Within PBEsol, GaIn₂AsSb₂ in Pmn2₁ (+2.4% uniaxial deformation along [100]) is found to have a volume of 30.7 Å³/atom.
B₂CSe in P3m1 was studied in rev-vdW-DF2, where its calculated band gap equals 0.61 eV.
Within revPBE, Mo₆WC₇ in Cm (under biaxial strain of -1% in the (100) plane) is found to have a calculated band gap of 0.00 eV.
Within PBEsol, t-ZrO₂ (+1.6% uniaxial deformation along [100]) is found to have an energy relative to the unstrained cell of 1.932 meV/atom and a uniaxial stress, positive in tension of 3.661 GPa.
Within PET-OMAD-S (machine-learned potential), Zn₂SSe in P3m1 is found to have a volume of 20.8 Å³/atom.
Within r²SCAN, YScLi₂S₄ in C2/m (keeping the Li₂ScBiS₄ lattice) is found to have a mean distance to the nearest neighbour of 2.622 Å and a mean distance from the Y site to its 6 nearest neighbours of 2.727 Å.
Within PBE+D3(BJ), GeC in R3̄m (at a pressure of 1.5 GPa) is found to have a hole mass (harmonic mean over directions) of 0.765 m_e.
Within PET-OMat-S (machine-learned potential), cubic K2PtBr6 in Fm-3m (+1.2% shear strain between [110] and [001]) is found to have an energy relative to the unstrained cell of 0.101 meV/atom and a shear stress of 0.086 GPa.
Within HSE06@PBE, Ge2SSe in P21/m (+3% shear strain between [100] and [010]) (remark: doubtful: the step to a band edge, which was taken from another method's bands, may not hold here) is found to have a calculated band gap of 1.40 eV. Experimentally, unstrained Ge2SSe (alloy, Pnma) has a band gap of 1.38 eV (polarised absorption and photoreflectance).
Within LDA, NiAs-type ScTe is found to have a calculated band gap of 0.00 eV.
Within PBE, PtNi3GeSi3 in Pm (remark: doubtful: it includes the strain energy of another functional's geometry) is found to have an energy of formation of -0.45 eV/atom.
CaHgOS in P63mc (+1.6% biaxial strain in the (0001) plane) was studied in HSE06@PBE, where its calculated smallest direct gap equals 1.796 eV.
TiO2 in Pnma was studied in PET-OMAD-S (machine-learned potential), where its bulk modulus equals 34 GPa. Experimentally, TiO2 (tetragonal) has a bulk modulus of 206 GPa (polycrystal, 293 K, isotropic average from single-crystal data).
InAuTe₂ in P3m1 was studied in PBE, where its volume equals 34.8 Å³/atom.
CuPbO₂ in P4/mmm was studied in MACE-MPA-0 (machine-learned potential), where its bulk modulus equals 103 GPa.
Within LDA, Ta2NbN3 in R32 (-1.6% biaxial strain in the (10-10) plane) is found to have a volume of 10.3 Å³/atom.